DFT results

crystal, space group, system, method, remark, result, expt.
B20 ruthenium monosilicide, -, -, PET-MAD-S 1.6 (machine-learned potential), -, volume 13.1 Å³/atom, -
monoclinic NbMo2CrN4, "P2/m, no. 10", +3% (100) biaxial strain, GGA-PBE, -, net magnetic moment μ 0.18 Bohr magnetons per atom, -
GaAl2AsSb2, P3m1, -2.25% biaxial strain in the (0001) plane, GGA-PBE, -, volume 26.9 Å³/atom, -
monoclinic InB5N3As3, "Cm, no. 8", -, PET-OMAD-S (machine-learned potential), -, volume 12.1 Å³/atom, -
cubic yttrium oxide, "Ia-3, no. 206", -, GGA-PBEsol, -, volume 14.7 Å³/atom, volume 14.87 Å³/atom (diffraction)
TiSn3S7Se, P3m1, -, LDA, doubtful: it includes the strain energy of another functional's geometry, E_form -0.70 eV atom⁻¹, -
tetragonal ScGa2Al5N8, "P-42m, no. 111", -, PET-MAD-S 1.6 (machine-learned potential), -, volume 11.1 Å³/atom, -
β-gallium nitride, -, -, GW (G0W0@PBE), -, calculated electronic band gap 2.41 eV, "band gap 3.3 eV (zincblende, 0 K)"